DFT results

Task: estimate the r²SCAN result for tetragonal YbNi₂As₂ (I4/mmm) (+2% biaxial strain in the (100) plane).
Answer: density 8.962 g cm⁻³, average nearest-neighbour interatomic distance 2.497 angstrom, minimum first-shell coordination distance d_min of Ni 2.339 angstrom, largest Ni–ligand distance in the first coordination shell 2.355 angstrom and εzz (z normal to the (100) plane) -1.290 %

Q: What does HISS+SOC give for monoclinic AgInSn (C2/m)?
A: The density of states N(E) averaged over approximately EF ± 0.2 eV is 0.404 states/eV per atom.

Task: estimate the SOGGA11 result for monoclinic Mg₄Pd₆SnPb (C2/m).
Answer: density of states N(E) averaged over approximately EF ± 0.4 eV 0.369 states/eV per atom

Q: What does r²SCAN give for tetragonal Pd₆SbTe₂ (I4mm) (at 2.5 GPa)?
A: The cell length a is 4.086 angstrom, the unit cell dimension c is 20.21 angstrom, the density is 9.996 g cm⁻³, the average nearest-neighbour interatomic distance is 2.686 angstrom, the minimum first-shell coordination distance d_min of Pd is 2.580 angstrom and the largest Pd–ligand distance in the first coordination shell is 2.898 angstrom.

Q: What does LAK give for monoclinic ordered Hf₀.₂₅Zr₀.₇₅Si₀.₅Ge₀.₅ (Pm) (on the lattice of HfTi3Si2Ge2)?
A: The density of states N(E) averaged over approximately EF ± 0.2 eV is 0.194 states/eV per atom.

Task: estimate the r2SCAN+D3(BJ) result for orthorhombic SiSe2 (Ibam) (-1.5% biaxial strain in the (001) plane) (remark: without LO-TO splitting).
Answer: highest-frequency Γ mode without LO–TO splitting 507 cm⁻¹
In experiments on unstrained SiSe2 (bulk chain structure of edge-sharing tetrahedra, Ibam), the highest zone-centre phonon is 515 cm⁻¹ (Raman).

Q: What does r²SCAN give for CaAgSe2 (P4/mmm)?
A: The cell length a is 4.053 angstrom, the unit cell dimension c is 5.742 angstrom, the density is 5.384 g cm⁻³ and the average nearest-neighbour interatomic distance is 2.866 angstrom.

Q: What does GGA-PBEsol give for hexagonal Hf₆SnBi₂ (P6̄2m)?
A: The elastic stiffness coefficient c33 is 155.8 GPa, the elastic stiffness coefficient c44 is 45.46 GPa, the Poisson's ratio (Voigt–Reuss–Hill average) is 0.358, the polycrystalline longitudinal sound velocity is 3.539 km/s, the vt (polycrystal) is 1.662 km/s and the elastic Debye temperature θD is 197.9 K.

Q: What does PET-OMat-S+D3(BJ) (machine-learned potential) give for orthorhombic Ag₃PSe₄ (Pmn2₁) (+1.6% biaxial strain in the (100) plane, other dimensions held)?
A: The strain energy is 3.896 meV per atom and the mean biaxial stress (tension positive) is 1.566 GPa.

Task: estimate the HISS result for RhCu4Al5 (C2/m).
Answer: density of states N(E) averaged over approximately EF ± 0.2 eV 0.215 states/eV per atom

Task: estimate the PET-OMat-S (machine-learned potential) result for hexagonal Mn₄AuC₂As (P6̄m2).
Answer: cell volume per atom 11.7 Å^3/atom

Q: What does HSE give for tetragonal Ta₂AuNiCu₂In₂ (P4̄m2)?
A: The incompressibility is 164 GPa.

Task: estimate the PET-MAD-S 1.6 (machine-learned potential) result for tetragonal La₂BiAs (P4/mmm) (at 1 GPa).
Answer: cell volume per atom 32.2 Å^3/atom

Task: estimate the SevenNet-0 (machine-learned potential) result for monoclinic PdNi₂SnIn₆ (Pm) (remark: doubtful: it relaxed to a cell whose proportions differ from the given one's by over 8%; without LO-TO splitting).
Answer: highest-frequency Γ mode without LO–TO splitting 196 cm⁻¹

Task: estimate the r²SCAN result for trigonal ordered Hg₀.₅Zn₀.₅Se₀.₂₅Te₀.₇₅ (P3m1).
Answer: cell length a 4.405 angstrom, unit cell dimension c 14.56 angstrom, density 6.744 g cm⁻³ and average nearest-neighbour interatomic distance 2.664 angstrom

Task: estimate the PET-OMat-S (machine-learned potential) result for orthorhombic ordered CsMg₀.₅Cd₀.₅Sb₀.₇₅As₀.₂₅ (Fmm2) (at 2 GPa).
Answer: cell volume per atom 33.3 Å^3/atom

Q: What does GGA-PBEsol give for PtCu5Al4 (P3m1) (-2.4% biaxial strain in the (0001) plane)?
A: The density of states N(E) averaged over approximately EF ± 0.2 eV is 0.298 states/eV per atom, the strain energy is 14.07 meV per atom and the mean biaxial stress (tension positive) is -7.382 GPa.

Task: estimate the r²SCAN result for cubic Bi₁₂ZrO₂₀ (I23).
Answer: ΔHf -1.52 eV per atom

Q: What does GGA-PBEsol give for cubic Ti₃Cu (Pm3̄m) (+1% biaxial strain in the (110) plane)?
A: The cell volume per atom is 15.1 Å^3/atom.
As measured, unstrained Ti3Cu (P4/mmm) has a volume of 15.53 Å³/atom (diffraction).

Task: estimate the optB88-vdW result for orthorhombic CuMoO₄ (cupric molybdate) (Cmcm) (+1.6% uniaxial strain along [100]) (remark: doubtful: the gap is so narrow that the bands may be crossed or inverted).
Answer: calculated electronic band gap 0.13 eV

Q: What does PET-OMat-S (machine-learned potential) give for trigonal Cs₂NaAlI₆ (P3̄m1)?
A: The incompressibility is 6 GPa.

Task: estimate the GGA-PBEsol result for Na2BeGeP2 (P3m1).
Answer: incompressibility 47 GPa

Q: What does HSE give for orthorhombic Li₂O (dilithium oxide) (Pnma) (-1.5% uniaxial strain along [001])?
A: The calculated electronic band gap is 7.68 eV.
Measurements on unstrained Li2O (Fm-3m) find a band gap of 8.0 eV (single crystal).

Q: What does rev-vdW-DF2 give for monoclinic AuCl₃ (auric chloride) (P2₁/c) (at 0.5 GPa)?
A: The cell volume per atom is 25.4 Å^3/atom.
Experimentally, AuCl3 (P21/c) at ambient pressure has a volume of 26.81 Å³/atom (diffraction).